First-principles data

- L12 Ir₃V: r²SCAN a 3.809 Å, theoretical density 18.85 g cm⁻³, average nearest-neighbor distance ⟨d_NN⟩ 2.694 Å [expt.: a = 3.812 Å (L1_2)]
- wurtzite CdSe (P63mc): PBEsol on HSE06 bands+SOC 300 K electron mobility averaged over x, y and z 705.1 cm²/(V s), electron mobility (⊥ c, 300 K) 697.1 cm²/(V s), c-axis electron mobility μ_n (300 K) 721.0 cm²/(V s), μ_h (300 K, directional average) 38.10 cm²/(V s), 300 K ab-plane hole mobility μ_h 40.38 cm²/(V s), hole mobility along the c axis at room temperature 33.56 cm²/(V s) [expt.: electron mobility 650 cm²/(V s) (295 K), electron mobility 720 cm²/(V s) (300 K, drift mobility), electron mobility 650 cm²/(V s) (298 K), hole mobility 50 cm²/(V s) (300 K)]
- K2TaNbO6 (Imm2), -2% biaxial strain in the (010) plane: r²SCAN (remark: doubtful: the cell's symmetry or starting geometry may have kept it from a lower structure) average nearest-neighbor distance ⟨d_NN⟩ 2.138 Å
- AlGa₂InSb₄ (P-42m, no. 111): r²SCAN cell volume per atom 30.5 Å³ per atom
- RuWTa₂ (Fm-3m, no. 225): mBEEF calculated band gap 0.00 eV
- AgCsO₂ (C2/c, no. 15): AM05 (remark: doubtful) m_e* 2.19 m_0
- MgZnTe2 (Pmc21), -1.2% biaxial strain in the (100) plane: HSE06 calculated smallest valence-to-conduction band gap at the same k-point 2.544 eV
- SrBiSe3 (C2/m): r²SCAN formation energy -1.06 eV per atom
- CaAl2O4 (P21/m): rMS-RPBEl calculated band gap 5.50 eV
- MgCd4SSe4 (Imm2): SCAN+rVV10 cell volume per atom 27.1 Å³ per atom
- IrPS (P2₁3, no. 198): r²SCAN (remark: without LO-TO splitting) highest Γ-point phonon frequency 473 1/cm
- Pd₂CaPSb (I4mm, no. 107): MACE-MPA-0 (machine-learned potential) frequency of the lowest Γ-point optical mode (negative values denote imaginary frequencies) 16.04 1/cm